DFT results

compound & symmetry & system & theory & result & observed \\
\hline
rhombohedral NiB₂SiO₆ & R3̄ & - & r2SCAN & unit-cell edge length a 4.477 Å; lattice parameter c 13.90 Å & - \\
hexagonal Sc₃Co₂Al₄ & P6̄ & point defect Zn_Al (8-fold site), 1 out of 12 & r2SCAN & unit-cell edge length a 7.245 Å; lattice parameter c 3.241 Å; average bond length at the dopant site (2 nearest neighbors) 2.528 Å; relative change in volume per atom -0.207 % & - \\
monoclinic MgSn₄Se₅ & C2/m & - & r2SCAN & unit-cell edge length a 7.245 Å; cell length b 4.185 Å; lattice parameter c 17.37 Å & - \\
monoclinic Ca₂Al₃Si₄ & P2₁ & - & PBEsol & unit-cell edge length a 5.627 Å; cell length b 7.908 Å; lattice parameter c 7.906 Å & - \\
2H-MoTe₂ & P6₃/mmc & point defect La_Mo, 1 out of 8 & r2SCAN+rVV10 & unit-cell edge length a 3.636 Å; lattice parameter c 14.18 Å; average bond length at the dopant site (6 nearest neighbors) 3.013 Å; relative change in volume per atom 5.318 % & - \\
HfTiSe4 & P2/m & Sb substituting for Ti, 1 in 4 & r2SCAN+D3(BJ) & unit-cell edge length a 6.091 Å; cell length b 3.706 Å; lattice parameter c 6.421 Å; average bond length at the dopant site (6 nearest neighbors) 2.738 Å; relative change in volume per atom 2.606 % & - \\
Pt3Al & I4/mcm & - & PBEsol & unit-cell edge length a 5.455 Å; lattice parameter c 7.826 Å & - \\
triclinic In₇P₆Sb & P1 & point defect Te_P (site 4 of 6), 1 out of 12 & r2SCAN & unit-cell edge length a 4.305 Å; cell length b 7.406 Å; lattice parameter c 12.87 Å; average bond length at the dopant site (4 nearest neighbors) 2.892 Å; relative change in volume per atom 3.622 % & - \\
NiAs-type AlAs & P63/mmc & Cd substituting for Al, 1 in 24 & r2SCAN & unit-cell edge length a 3.773 Å; lattice parameter c 5.935 Å; average bond length at the dopant site (6 nearest neighbors) 2.756 Å; relative change in volume per atom 1.240 % & - \\
Ge4SSe3 & - & In substituting for Ge (site 1 of 3) in a sheet, 1 in 16 & PBEsol & unit-cell edge length a 7.830 Å; cell length b 8.090 Å; distance between the outermost atomic planes 2.759 Å; average bond length at the dopant site (3 nearest neighbors) 2.732 Å; relative change in area per atom -0.018 % & - \\
ZrNi3Si2 & P6/mmm & Ti substituting for Zr, 1 in 6 & r2SCAN & unit-cell edge length a 4.950 Å; lattice parameter c 3.618 Å; average bond length at the dopant site (18 nearest neighbors) 2.981 Å; relative change in volume per atom -0.762 % & - \\
Cu2Bi5O12 & C2/m & - & r2SCAN & unit-cell edge length a 12.52 Å; cell length b 6.037 Å; lattice parameter c 7.056 Å & - \\
CuNb2Se6 & - & sheet & r2SCAN & unit-cell edge length a 3.412 Å; cell length b 18.73 Å; distance between the outermost atomic planes 3.858 Å & - \\
trigonal InGa₂Al₃P₆ & P3m1 & - & r2SCAN & unit-cell edge length a 3.905 Å; lattice parameter c 19.33 Å & - \\
monoclinic Sc₂In₃AlN₆ & P2/m & point defect Ge_In (site 1 of 2), 1 out of 6 & r2SCAN & unit-cell edge length a 5.538 Å; cell length b 3.211 Å; lattice parameter c 7.816 Å; average bond length at the dopant site (6 nearest neighbors) 2.296 Å; relative change in volume per atom 0.069 % & - \\
SmRh & Pm-3m & - & PBEsol & unit-cell edge length a 3.417 Å & a = 3.466 Å (diffraction) \\